Q: What does r2SCAN give for melilite-type Y2Be2SiO7?
A: The computed band gap is 5.91 eV.

Q: What does r2SCAN0 give for OF2 [Aea2]?
A: The computed band gap is 7.57 eV.

Task: estimate the r2SCAN result for MgNb4Se8 [F-43m, cubic].
Answer: computed band gap 0.41 eV

Q: What does r2SCAN give for Pd3TiO8 [Pm]?
A: The computed band gap is 1.21 eV.

Task: estimate the HSE06 with spin-orbit coupling result for Rb2NiAs2 [Cmcm, orthorhombic].
Answer: computed band gap 1.55 eV

Q: What does HSE06 give for calcium orthostannate (Ca2SnO4) [Pbca, orthorhombic]?
A: The computed band gap is 4.76 eV.
Experiment gives Ca2SnO4 (Pbam) a band gap of 5.05 eV.

Q: What does HSE06 give for AgCuSb2Se4 [P-1, triclinic]?
A: The computed band gap is 1.28 eV.

Q: What does HSE06 give for ZnInGa3ON4 [R3m, rhombohedral]?
A: The computed band gap is 1.70 eV.

Task: estimate the HSE06 result for Sc4Zr2Si6O19N2 [C2/m, monoclinic].
Answer: computed band gap 4.08 eV

Q: What does rev-vdW-DF2 give for Bi2PTe3I3 [P31m, trigonal]?
A: The computed band gap is 0.97 eV.

Q: What does r2SCAN give for AlHf6O9N3 [R3, rhombohedral]?
A: The computed band gap is 3.57 eV.

Task: estimate the r2SCANh result for cubic π-tin monosulfide (spin-paired calculation).
Answer: computed band gap 2.13 eV
When SnS (cubic, P213) is measured, the optical gap is 1.7 eV (film, direct, chemical bath deposited).

Task: estimate the HSE06+D3 result for cubic ruthenium tetroxide.
Answer: computed band gap 3.90 eV

Task: estimate the r2SCANh result for lanthanum oxytelluride (La2O2Te) [I4/mmm, tetragonal].
Answer: computed band gap 2.96 eV

Q: What does r2SCAN+rVV10 give for tungsten sulfoselenide (WSeS) [P31m, trigonal]?
A: The computed band gap is 0.66 eV.
Experiment gives WSeS (P3m1) an optical gap of 1.9 eV (film, 1 layer, 0 K, photoluminescence).

Task: estimate the HSE06 result for Cu3Ge2Si3P6 [I-43m, cubic].
Answer: computed band gap 0.98 eV